Computed values

| formula | symmetry | functional | B0 [GPa] | observed |
|---|---|---|---|---|
| Rh3Li2Si5 | Ibam | DFT-r2SCAN | 133 | - |
| Ba3ZnSb2O9 | P-3m1 | DFT-r2SCAN | 140 | - |
| GaMoGe2 | P4_2/mnm | DFT-r2SCAN | 118 | - |
| NiMn5N5 | C2/m | DFT-r2SCAN | 174 | - |
| SnSbTe | P3m1 | r²SCAN+rVV10 | 34 | - |
| zirconium nitride | P6_3/mmc | r²SCAN+rVV10 | 264 | ZrN (Fm-3m): bulk modulus = 248 GPa |
| ordered Cs0.25Rb0.75IrTaO6 | Pmm2 | DFT-r2SCAN | 116 | - |
| BeCuSi | F-43m | DFT-r2SCAN | 116 | - |